Calculated properties

- HfTiNbGe [P4mm, No. 99]: r2SCAN+SOC volume 17.7 A^3/atom
- NiWO$_4$ [P2/c, No. 13], +3% biaxial strain in the (100) plane: HSE06 (remark: not the ground state) volume 11.0 A^3/atom [experiment: unstrained NiWO4 (P2/c): volume = 10.65 Å³/atom (diffraction)]
- Ti$_2$VC [P6$_3$/mmc, No. 194]: HSE06 volume 13.1 A^3/atom
- AlBAs2 [R3m], at 20 GPa: PBEsol volume 15.3 A^3/atom
- In$_2$Ga$_2$AsP$_2$Sb [P2, No. 3], +2% biaxial strain in the (100) plane: MACE-MPA-0 (machine-learned potential) volume 27.0 A^3/atom
- SrAg$_2$PtGe [I4mm, No. 107]: PET-OMat-S (machine-learned potential) volume 22.0 A^3/atom
- CdZn$_3$Te$_2$Se$_2$ [Pmm2, No. 25]: HSE06 volume 27.4 A^3/atom
- ZrNb$_2$ [Cmcm, No. 63]: PET-MAD-S 1.6 (machine-learned potential) volume 19.9 A^3/atom